Simulation summary

1. cubic Pd3In7 (Im-3m, #229), Na-on-In substitution (7-fold site), substituted fraction x = 1/28: r2SCAN+D3(BJ) (remark: doubtful) N(E) within ~0.4 eV of EF 0.247 states/eV per atom
2. tetragonal Ti3TaCo8 (P-4m2, #115), Fe-on-Co substitution (site 1 of 2), doped with 12.5% iron: r2SCAN (remark: doubtful) N(E) within ~0.4 eV of EF 1.073 states/eV per atom, spin polarization near the Fermi level -29.24 %, total magnetic moment per cell 7.971 μB, largest single-site spin moment (m_max) 2.301 μB
3. tetragonal Pt6PdSn (P4/mmm, #123): LDA (VWN) N(E) within ~0.4 eV of EF 1.023 states/eV per atom
4. tetragonal Np2Pd2In (P4/mbm, #127): HISS (remark: not the ground state) N(E) within ~0.4 eV of EF 0.459 states/eV per atom, spin polarization near the Fermi level 7.31 %, largest single-site spin moment (m_max) 3.709 μB
5. tetragonal ScRuFe2C (P4/mmm, #123), neutral vacant Ru site, 30 atoms per supercell: r2SCAN (remark: doubtful) N(E) within ~0.4 eV of EF 0.691 states/eV per atom
6. orthorhombic Au3Ag2In (Pmmn, #59), neutral In antisite on the Ag site, 24 atoms per supercell: rMS-RPBEl N(E) within ~0.4 eV of EF 0.292 states/eV per atom
7. cubic PtSbS (P2_13, #198), Te-on-S substitution, substituted fraction x = 1/8: r2SCAN N(E) within ~0.4 eV of EF 0.396 states/eV per atom
8. hexagonal Zr3VC2 (P6_3/mmc, #194), neutral vacant C site, 36 atoms per supercell: PBEsol (remark: not the ground state; doubtful: the cells may differ in a second way, such as a distortion that only some of them made, so their differences needn't come from the stated change) N(E) within ~0.4 eV of EF 0.731 states/eV per atom, spin polarization near the Fermi level 5.77 %, total magnetic moment per cell 4.329 μB, largest single-site spin moment (m_max) 1.051 μB
9. tetragonal manganese selenide (MnSe) (P4/nmm, #129), In-on-Mn substitution, substituted fraction x = 1/16: r2SCAN+rVV10 N(E) within ~0.4 eV of EF 0.311 states/eV per atom, spin polarization near the Fermi level -18.22 %, total magnetic moment per cell 5.313 μB, largest single-site spin moment (m_max) 4.116 μB
10. tetragonal La8As5P (I-4, #82), neutral vacant La site (3-fold site), 28 atoms per supercell: PBEsol N(E) within ~0.4 eV of EF 0.762 states/eV per atom
11. rhombohedral YNiCuZn (R3m, #160), neutral Ni antisite on the Y site, 32 atoms per supercell: LDA N(E) within ~0.4 eV of EF 0.596 states/eV per atom
12. tetragonal La4SbTe7 (P-4m2, #115): LDA (remark: doubtful) N(E) within ~0.4 eV of EF 0.217 states/eV per atom
13. tetragonal Ca2MgNi4Sb3 (P-4m2, #115): HSE06 N(E) within ~0.4 eV of EF 0.358 states/eV per atom
14. Zr2AuAg (I4/mmm), Pt substituting for Au, 1 in 8: HSE06 N(E) within ~0.4 eV of EF 0.844 states/eV per atom
15. SrHfIr2Al (I-4m2), neutral Hf vacancy, 25-atom cell: r2SCAN N(E) within ~0.4 eV of EF 0.445 states/eV per atom
16. orthorhombic Ca2LaGaN (Cmmm, #65): PBEsol N(E) within ~0.4 eV of EF 0.795 states/eV per atom
17. tetragonal Pt2NiGa (P4/mmm, #123), Al-on-Ga substitution, substituted fraction x = 1/8: optB86b-vdW N(E) within ~0.4 eV of EF 0.785 states/eV per atom, spin polarization near the Fermi level -13.33 %, largest single-site spin moment (m_max) 0.354 μB
18. vanadium aluminum carbide MAX phase (P6_3/mmc, #194), Se-on-C substitution, substituted fraction x = 1/8: r2SCAN N(E) within ~0.4 eV of EF 0.621 states/eV per atom
19. monoclinic Hf3Zr2N5 (Cm, #8), neutral vacant Hf site (site 2 of 3), 30 atoms per supercell: optB88-vdW N(E) within ~0.4 eV of EF 0.315 states/eV per atom
20. trigonal VSiC2 (P3m1, #156), neutral vacant C site (site 1 of 6), 48 atoms per supercell: LDA N(E) within ~0.4 eV of EF 0.410 states/eV per atom
21. RuCo2PtAl4 (C2/m), Zn substituting for Co, 1 in 8: HSE06 N(E) within ~0.4 eV of EF 0.202 states/eV per atom, spin polarization near the Fermi level 7.46 %, total magnetic moment per cell 6.813 μB, largest single-site spin moment (m_max) 1.415 μB
22. tetragonal HfTi2Si2 (P4/mbm, #127): HISS N(E) within ~0.4 eV of EF 0.498 states/eV per atom
23. monoclinic arsenic monosulfide (AsS) (C2/m, #12): vdW-DF2 N(E) within ~0.4 eV of EF 0.104 states/eV per atom
24. tetragonal USbTe (P4/nmm, #129): optPBE-vdW N(E) within ~0.4 eV of EF 1.794 states/eV per atom, spin polarization near the Fermi level 84.54 %, largest single-site spin moment (m_max) 2.433 μB; vs experimental value: ordered moment = 1.93 μB (tetragonal P4/nmm, single crystal, for U, magnetization)